Compound  Symmetry  Case  Method  Remark  Highest Γ-point phonon frequency [1/cm]  experiment
titanium vanadium carbide TiVC$_2$  P4/mmm  -  LDA  without LO-TO splitting  709  -
MoTe2  -  sheet, +2.4% biaxial strain in its plane  PET-OMat-S (machine-learned potential)  without LO-TO splitting  284  -
barium sodium silicide BaNaSi$_4$  P2/m  -  PET-OMAD-S (machine-learned potential)  without LO-TO splitting  455  -
4H-SiC  P63mc  -  Tersoff (force field)  without LO-TO splitting  974  SiC (3-layer polytype, F-43m): highest zone-centre phonon 795 cm⁻¹ (Raman)
bismuth gallium oxide BiGaO$_3$  R$\bar{3}$c  on the lattice of InGaO3  GGA-PBE  without LO-TO splitting  738  -
lithium zinc oxide Li$_6$ZnO$_4$  P4$_2$/nmc  +0.5% biaxial strain in the (001) plane  PET-OMAD-S (machine-learned potential)  without LO-TO splitting  678  -
CuPt-ordered InGaP$_2$  R3m  -3.6% biaxial strain in the (10-10) plane, other dimensions held  GGA-PBE  without LO-TO splitting  377  unstrained InGaP2 (alloy, F-43m): highest zone-centre phonon 372 cm⁻¹ (infrared transmission)
Sr2RhO2S2  I4/mmm  -  MACE-MPA-0 (machine-learned potential)  without LO-TO splitting  267  -
B20 CoSi  -  +1% biaxial strain in the (111) plane  GFN1-xTB (tight binding)  without LO-TO splitting  408  unstrained CoSi (B20 cubic, P213): highest zone-centre phonon 423.4 cm⁻¹ (single crystal, 40 K, inelastic neutron scattering)
cubic KTaO$_3$  -  +2.4% biaxial strain in the (111) plane  MACE-MPA-0 (machine-learned potential)  without LO-TO splitting  466  unstrained KTaO3 (cubic perovskite, Pm-3m): highest zone-centre phonon 838 cm⁻¹ (295 K, infrared reflectance)
cadmium mercury sulfide CdHgS$_2$  P3m1  -3.6% biaxial strain in the (10-10) plane, other dimensions held  PET-OMAD-S (machine-learned potential)  without LO-TO splitting  324  -
Ge$_2$Si  I$\bar{4}$m2  +2% biaxial strain in the (110) plane, other dimensions held  Tersoff (force field)  without LO-TO splitting  416  -